| crystal | space group | system | method | result | lab value |
|---|---|---|---|---|---|
| chalcopyrite ZnSnP$_{2}$ | - | - | DFT-r2SCAN | E$_{f}$ -0.3 eV atom⁻¹ | formation enthalpy = -86.6 kJ/mol |
| BaGeSi$_{3}$O$_{9}$ | P$\bar{6}$c2, No. 188 | - | DFT-r2SCAN | mean atomic volume 13 A^3/atom | - |
| Sc3MgAu4 | Im-3m | (110) surface | r²SCAN+rVV10 | surface energy σ 1.3 J m⁻² | - |
| L21 Fe$_{2}$TiSi | - | - | DFT-r2SCAN | calculated band gap 0.8 eV | Fe2TiSi (full Heusler L2_1, Fm-3m): band gap = 0.4 eV (film, 300 K, optical absorption) |